WC predicts that MnP-type PdSi (1 0 0) (11.1 Å film) has a WF of 4.80 eV. DFT-PBE gives the (110) surface of Fe3Ni2 (space group I4/mmm) (3.5 Å film) a WF of 4.50 eV. DFT-PBEsol gives the (110) surface of MnNiAlSi (space group F-43m) (8.0 Å film) a WF of 4.68 eV. DFT-PBEsol predicts that OsSbSe (0 0 1) (space group P2_1/c, #14) (8.9 Å film) has a WF of 4.66 eV. DFT-PBEsol gives a (001)-oriented film of TiC (about 13 Å thick) a WF of 4.60 eV. As measured, Sb2Te3 (R-3m) has a work function of 4.45 eV (bulk material value). DFT (LDA) predicts that Sb2Te3 (1 0 0) (space group Immm, #71) (8.6 Å film) has a WF of 4.69 eV. DFT-r2SCAN gives a (0001)-oriented film of Li3Bi (about 8 Å thick, with Ag for the outermost Li) a WF of 3.22 eV. DFT-r2SCAN predicts that a (001) film of Sr2CuO4 (about 12 Å thick (on the ordered crystal's own axes)) (remark: doubtful) has a WF of 3.87 eV. As measured, MoTe2 (1T' (monoclinic), P21/m) has a work function of 4.5 eV (film, UPS). rev-vdW-DF2 gives a sheet of MoTe2 (space group P21/m) (1 layer) a WF of 4.65 eV. DFT-PBEsol gives HfPdSi (0 1 0) (space group Pnma, #62) (7.8 Å film) a WF of 4.25 eV. DFT-PBE predicts that Nb2CN (0 1 0) (space group C2/m, #12) (7.9 Å film) has a WF of 3.65 eV. DFT-PBE gives Au4Ag (10-11) (space group R-3m, #166) (5.0 Å film) a WF of 5.15 eV.